Calculated properties

Task: estimate the r2SCAN meta-GGA result for a B20 cobalt monogermanide(001) slab (6.9 Å film).
Answer: theoretical Eg 0.00 eV
Measurements on bulk CoGe (P213) find a band gap of 0 eV (metallic, no gap).

Task: estimate the PET-MAD-S 1.6 (machine-learned potential) result for Ti₂Pt₂GeSi [R3m].
Answer: ΔHf -1.01 eV atom⁻¹